Calculated properties

Formula, Space group, Functional, Result, measured
WFeP, Pnma, DFT (r2SCAN), "largest local spin moment inside an integration sphere 0.17 μ_B; altermagnetic stabilisation energy, min E_other − min EAM -2.2 meV per magnetic atom", -
MoCrAl, I4mm, DFT (r2SCAN), largest local spin moment inside an integration sphere 1.79 μ_B, -
MnGa2MoO8, Cmmm, r²SCAN+U, largest local spin moment inside an integration sphere 2.58 μ_B, -
Ta5Cr4Fe, P4/mmm, DFT (r2SCAN), largest local spin moment inside an integration sphere 1.26 μ_B, -
Ti5Ga3Al, P63/mcm, DFT (r2SCAN), largest local spin moment inside an integration sphere 0.52 μ_B, -
BaCr2Se4, Pmmn, r²SCAN+rVV10, "largest local spin moment inside an integration sphere 2.93 μ_B; avg. spin splitting (VBM − 1 eV to VBM) 0.009 eV; mean spin-splitting energy over the first 1 eV of the unoccupied bands 0.006 eV; altermagnetic stabilisation energy, min E_other − min EAM 0.1 meV per magnetic atom", -
LaVSb3, Pbcm, r²SCAN+rVV10, largest local spin moment inside an integration sphere 2.05 μ_B; avg. spin splitting (VBM − 1 eV to VBM) 0.051 eV; mean spin-splitting energy over the first 1 eV of the unoccupied bands 0.085 eV; highest degree of spin polarisation of an electric current 8 %, -
FrGd2F7, Cmmm, DFT (r2SCAN), largest local spin moment inside an integration sphere 6.85 μ_B, -
MnAsS, Pmn21, DFT (r2SCAN), "largest local spin moment inside an integration sphere 3.79 μ_B; altermagnetic stabilisation energy, min E_other − min EAM -158 meV per magnetic atom", -
FeAl, Cm, DFT (r2SCAN), largest local spin moment inside an integration sphere 2.71 μ_B, FeAl (Pm-3m): ordered moment 0 μB (for Fe)
MgCo5MnO12, P1, r²SCAN+U+rVV10, largest local spin moment inside an integration sphere 2.59 μ_B, -
ordered NiI0.5Br1.5, P-3m1, r²SCAN+U+rVV10, largest local spin moment inside an integration sphere 1.63 μ_B, -
Tl2CdFeF6, Immm, r²SCAN+U, largest local spin moment inside an integration sphere 3.48 μ_B, -
Y2Sc5Zr, Pbam, DFT (r2SCAN), "largest local spin moment inside an integration sphere 0.35 μ_B; altermagnetic stabilisation energy, min E_other − min EAM -0.3 meV per magnetic atom", -
molysite (FeCl3), -, r²SCAN+U+rVV10, largest local spin moment inside an integration sphere 4.06 μ_B, "ordered moment 4.3 μB (for Fe, 4.2 K)"
MnAu3In, P21/m, DFT (r2SCAN), largest local spin moment inside an integration sphere 4.16 μ_B, -